First-principles data

[DFT-PBEsol] monoclinic Be2Zn3Se3Te2 in Cm: formation energy = -0.5 eV/atom
[DFT-PBEsol] rhombohedral Hg5Se4Te in R3m: formation energy = -0.2 eV/atom
[DFT-PBEsol] trigonal Tl2LiCrH6 in P-3m1: formation energy = 0.1 eV/atom
[rVV10] rhombohedral molybdenum disulfide in R-3m: formation energy = -0.7 eV/atom; vs measured: MoS2 (P63/mmc): formation enthalpy = -65.8 kcal/mol (298 K)
[DFT (r2SCAN)] W4Cr9 in R-3m (remark: doubtful: the reference from which the result counts may be unsound): formation energy = 0.3 eV/atom
[TPSS] tetragonal AuGaTe2 in I-42d (remark: doubtful: it includes the strain energy of another functional's geometry): formation energy = -0.2 eV/atom
[r2SCAN-L] orthorhombic lanthanum diantimonide in Cmmm (remark: doubtful: it includes the strain energy of another functional's geometry): formation energy = -0.9 eV/atom; vs measured: LaSb2 (Cmce): formation enthalpy = -276 kJ/mol (300 K, direct-reaction isoperibol calorimetry)
[vdW-DF] monoclinic KSnH in P21/m: formation energy = -0.3 eV/atom
[revTPSS] Rb2Ag2HfSe4 in C222 (remark: doubtful: it includes the strain energy of another functional's geometry): formation energy = -1.0 eV/atom
[DFT (r2SCAN)] LiBi in P4/mmm: formation energy = -0.4 eV/atom
[DFT-PBEsol] HfTa2W8 in C2/m: formation energy = 0.0 eV/atom
[hybrid DFT (HSE06)] tetragonal Li2CuCl3 in I4/mmm: formation energy = -1.4 eV/atom
[DFT-PBEsol] rhombohedral AgIn4 in R-3m: formation energy = 0.0 eV/atom
[hybrid DFT (HSE06)] trigonal Cd3SSe2 in P3m1 (remark: doubtful: it includes the strain energy of another functional's geometry): formation energy = -0.7 eV/atom
[BLYP] orthorhombic Au3AgIn3Sn2 in C2221 (remark: doubtful: it includes the strain energy of another functional's geometry): formation energy = 0.0 eV/atom
[r2SCAN+rVV10] V4GaC2As in P-6m2 (remark: doubtful: it includes the strain energy of another functional's geometry): formation energy = -0.6 eV/atom
[PET-OMAD-S (machine-learned potential)] hexagonal Ta3GaC2 in P63/mmc: formation energy = -0.6 eV/atom
[DFT-PBEsol] tetragonal La2Cu3ZnSn4 in P-4m2: formation energy = -0.5 eV/atom
[DFT (r2SCAN)] Ba2Cu2NiO2Se2 in I4/mmm: formation energy = -1.5 eV/atom
[TPSS] monoclinic PdTeI2 in P21/m (remark: doubtful: it includes the strain energy of another functional's geometry): formation energy = -0.3 eV/atom
[hybrid DFT (HSE06)] hexagonal TiW2 in P63/mmc: formation energy = 0.1 eV/atom
[DFT (LDA)] Sc2Ni2Zn in Immm (remark: doubtful: it includes the strain energy of another functional's geometry): formation energy = -0.5 eV/atom
[DFT-PBEsol] Pd2NiPtGe2 in P-4m2: formation energy = -0.5 eV/atom
[rev-vdW-DF2] triclinic Zr3S2Te2Se2 in P1, ordered P1 structure with 53% unlike-atom pairs: formation energy = -1.3 eV/atom